Computed values

In experiments on WMoSe2S2 (alloy, P63/mmc), the optical gap is 1.74 eV (nanostructure, UV-Vis absorbance). Within B3LYP, WMoSe2S2 in P-6m2 is found to have a calculated maximum bandgap in the neighbourhood of the Fermi energy of 1.995 eV and a calculated energy gap between occupied and unoccupied states of 1.995 eV. As measured, undoped LaCl3 (P63/m) has a band gap of 7.0 eV. Within r2SCAN+rVV10, a neutral La monovacancy (VLa) in hexagonal LaCl3 (24-atom cell) is found to have a calculated maximum bandgap in the neighbourhood of the Fermi energy of 3.955 eV and a calculated energy gap between occupied and unoccupied states of 0.000 eV. Measurements on undoped CaCd2P2 (P-3m1) find a band gap of 1.58 eV (powder, photoluminescence). Within DFT (r2SCAN), a K substitutional on Ca (KCa) in CaCd2P2 in P-3m1 (1 in 6) is found to have a calculated maximum bandgap in the neighbourhood of the Fermi energy of 1.325 eV and a calculated energy gap between occupied and unoccupied states of 0.000 eV. Measurements on undoped Si3N4 (amorphous) find a band gap of 5.0 eV (approximate value). Within hybrid DFT (HSE06), an O substitutional on N (ON) in willemite-II Si3N4 (1 in 16) is found to have a calculated maximum bandgap in the neighbourhood of the Fermi energy of 4.908 eV and a calculated energy gap between occupied and unoccupied states of 0.000 eV.